DFT results

With r²SCAN, we obtain for h-MgO (temperature: 300) a r2SCAN BTE lattice thermal conductivity along c at 300 K of 128.95 W m-1 K-1 and a relative increase in r²SCAN κ_lat at T = 300 K on removing phonon-isotope scattering of 8.2 %. As measured, MgO (Fm-3m) has a thermal conductivity of 38 W/(m K) (ceramic, 298 K).
Calculations on CuAlSi2P4 [I-4] with HSE06 yield a theoretical bandgap of 1.7 eV.
Calculations on As4 Cu6 S9 [#4] with r2SCAN+rVV10 yield a shear modulus of 29 GPa and an elastic modulus of 76 GPa.
Calculations on Ba1 O6 Sn1 W1 Zn1 [#160] with r²SCAN (remark: with spin-orbit coupling) yield an E_compound − E_competing phases of 121 meV atom⁻¹.
With HSE06, we obtain for (NO)F·3HF [#9] a theoretical bandgap of 5.7 eV.
Calculations on an ordered Na2AlTa0.625Nb0.375O5(01-2) slab [#1] (alternate slab termination) with r²SCAN yield a surface formation energy of 1.3 J m-2.
With Boltzmann equation in PET-MAD, on a structure that the potential relaxed and DFT didn't, we obtain for HgBe4Te5 [I-4m2] (temperature: 300) an off-diagonal fraction κOD/κL at 300 K (phonon Boltzmann transport, MLFF) of 1.72 %, a 4-phonon scattering normalised by total scattering for heat-transporting modes at 300 K (phonon Boltzmann equation, MLFF) of 9.6 %, a MLIP-BTE mean free path Λ50 at 50% thermal conductivity accumulation at 300 K of 35.8 nm, an a-axis lattice thermal conductivity at 300 K (BTE, machine-learned potential) of 7.71 W m-1 K-1, a MLIP-based phonon thermal conductivity in the b direction at 300 K from Boltzmann transport theory of 7.71 W m-1 K-1 and a lattice thermal conductivity along [001] at 300 K obtained by solving the BTE with MLIP force constants of 2.50 W m-1 K-1.
Calculations on Hf1 O3 Sn1 [#148] with r2SCAN+rVV10 yield a shear modulus of 25 GPa and an elastic modulus of 63 GPa.
With r2SCAN+U, we obtain for Ni1 O5 Te2 [#2] an incompressibility of 72 GPa.
With r²SCAN, we obtain for As10 Be10 Mg1 Mn4 [#12] a largest local moment of 4.36 μB, a μ0M of 0.00 T and an E(lowest non-FM order) − E(FM) of -38 meV per magnetic atom.
With optB86b-vdW, we obtain for K2 N1 [#69] a volume per atom of 40 Å^3/atom.
Calculations on Cu3 Ge1 S4 [#215] with r2SCAN+rVV10 yield an E_form of -0.4 eV/atom.
Calculations on chalcopyrite ZnGeN2 with a fit to the RPA's screening (on r2SCAN's bands) yield an inverse screening length of 1.43 Å⁻¹.
Calculations on full-Heusler Co2FeGa with r²SCAN yield a largest local moment of 2.95 μB, a μ0M of 1.32 T and a magnitude of the spin polarization at the Fermi level of 6 %. As measured, it has a saturation moment per atom of 1.292 μB.
With r2SCAN+U, we obtain for GeW2O6 [C2/c] an incompressibility of 124 GPa.
With r²SCAN, we obtain for Al1 Cu1 Te2 [#122] a volume per atom of 27 Å^3/atom.
With Boltzmann equation in PET-MAD, on a structure that the potential relaxed and DFT didn't, we obtain for Be4 Te5 Zn1 [#119] (temperature: 300) an off-diagonal fraction κOD/κL at 300 K (phonon Boltzmann transport, MLFF) of 0.48 %, a 4-phonon scattering normalised by total scattering for heat-transporting modes at 300 K (phonon Boltzmann equation, MLFF) of 9.2 %, a MLIP-BTE mean free path Λ50 at 50% thermal conductivity accumulation at 300 K of 135.4 nm, an a-axis lattice thermal conductivity at 300 K (BTE, machine-learned potential) of 32.34 W m-1 K-1, a MLIP-based phonon thermal conductivity in the b direction at 300 K from Boltzmann transport theory of 32.34 W m-1 K-1 and a lattice thermal conductivity along [001] at 300 K obtained by solving the BTE with MLIP force constants of 18.04 W m-1 K-1.
Calculations on Co1 Pt3 [#65] (double counting: fixed, bands: pbesol, kelvin: 600) with PBEsol+DMFT at 600 K with a fixed double counting yield a resistivity change with the assumed scattering rate scaled by 0.1 of 48 %.
Calculations on Cu1 Ge2 Li1 Te3 [#8] with r2SCAN, on the structure from HSE06, of the electrons alone, at long wavelengths yield a r2SCAN refractive index of 4.670 and a Δn (r2SCAN) of 0.960.
Calculations on an Al1 Si1 Tc1(001) slab [#129] with r²SCAN yield a surface formation energy of 2.0 J m-2.
With r²SCAN, we obtain for Au1 Cs1 Te2 Zn1 [#67] a high-frequency dielectric constant ε∞ (r2SCAN) of 5.73.
With r²SCAN, we obtain for a Si2 V1(311) slab [#22] a surface formation energy of 2.1 J m-2.
With r2SCAN+U, we obtain for Na3CaFe2(PO4)3 [Cmcm] a wavenumber of the softest optical phonon of 15 cm^-1.
With r²SCAN, we obtain for N1 Tc2 [#194] an absorption length at 30.4 nm (TDDFT) of 20.7 nm, an absorption length at 58.4 nm (TDDFT) of 4.4 nm, a TD-DFT reflectivity R at λ = 30.4 nm of 0.38 % and a TD-DFT reflectivity R at λ = 58.4 nm of 31.0 %.
Calculations on the (11-20) surface of PtSeS [R3m] with r2SCAN+D4 yield a surface formation energy of 1.3 J m-2.
With r²SCAN, we obtain for Be2 O3 Pd1 [#131] a shear modulus of 97 GPa and an elastic modulus of 251 GPa.
With r²SCAN, we obtain for Cu1 Li1 S2 [#58] a net magnetic moment μ of 0.0 μB per atom.
With r2SCAN+rVV10, we obtain for Mn1 Te7 Y2 [#63] a net magnetic moment μ of 0.0 μB per atom.
With strained cells' stresses (r2SCAN), we obtain for Pt3 Sb4 Zr3 [#220] a longitudinal elastic constant cl (input to AMSET) of 207 GPa.
Calculations on Ir2 Ni3 O18 Pt3 Rh4 [#143] with r2SCAN+U (remark: the magnetic order is undecided) yield a net magnetic moment μ of 0.2 μB per atom.
With HSEsol, we obtain for O4 Sn1 Zr1 [#65] a volume per atom of 12 Å^3/atom.
Calculations on I1 Mg1 N1 Zn1 [#61] (temperature: 300) with Boltzmann equation in PET-MAD, on a structure that the potential relaxed and DFT didn't yield a MLIP-BTE ⟨κ_lat⟩ at 300 K of 1.44 W m-1 K-1, a largest principal value of the lattice thermal conductivity tensor at 300 K (machine learning interatomic potential, phonon BTE) of 1.74 W m-1 K-1, a lattice thermal conductivity along the least conductive direction at 300 K (BTE, machine-learned potential) of 1.24 W m-1 K-1, a ratio of κL along the most conductive direction to that along the least conductive at 300 K (Boltzmann transport, ML interatomic potential) of 1.40, a direction-averaged LTC in the isotopically pure limit at 300 K (MLP-based phonon BTE) of 1.46 W m-1 K-1 and a mean relative phonon linewidth at 300 K (BTE, machine-learning potential) of 3.01 %.